First-principles data

formula, symmetry, case, functional, remark, result, expt.
Ag₄AuZr, P6/mmm, -, DFT (r2SCAN), without LO-TO splitting, highest zone-center phonon frequency 186 cm⁻¹, -
MgCdHg2Se4, Cm, -, DFT-PBEsol, -, formation energy -0.54 eV per atom, -
InAlLa₆C₂, Fm3̄m, -, DFT-PBEsol, -, formation energy -0.24 eV per atom, -
Ga₂InAs₃, Imm2, -, DFT-PBEsol, -, density 5.430 g/cm³; mean distance to the nearest neighbour 2.478 Å; lattice constant a 4.100 Å; lattice constant b 12.30 Å; lattice constant c 5.808 Å; mean distance from the As site to its 4 nearest neighbours 2.515 Å, -
NbZrSb, I4/mmm, -2% (100) biaxial strain, DFT-PBEsol, -, "density of states within about 0.2 eV of the Fermi level 0.540 states/eV per atom; energy relative to the unstrained cell 7.408 meV/atom; mean in-plane stress, positive in tension -2.868 GPa", -
AlB4P3As2, R3m, at 6 GPa, MACE-MPA-0 (machine-learned potential), without LO-TO splitting, highest zone-center phonon frequency 671 cm⁻¹, -
zinc-blende ZnTe, -, -, PET-MAD-S 1.6 (machine-learned potential), -, volume 28.5 Å³ per atom, volume 28.22 Å³/atom (diffraction)
Ca₆Si₂O, Fm3̄m, -, SG4, without LO-TO splitting, highest zone-center phonon frequency 359 cm⁻¹, -
Sn₂Au₂InPd, R3m, -, MACE-MPA-0 (machine-learned potential), -, bulk modulus 62 GPa, -
Zn₂Cd₂MgSe₅, I4̄m2, at the lattice parameters of MgHg₂Zn₂Se₅, LAK, -, computed band gap 1.90 eV, -
TaMg₂N₃, C2/c, -, hybrid DFT (HSE06), doubtful: it includes the strain energy of another functional's geometry, formation energy -1.18 eV per atom, -
InPO4, I41/amd, -, MS2, -, mean electron effective mass 0.35 electron masses, -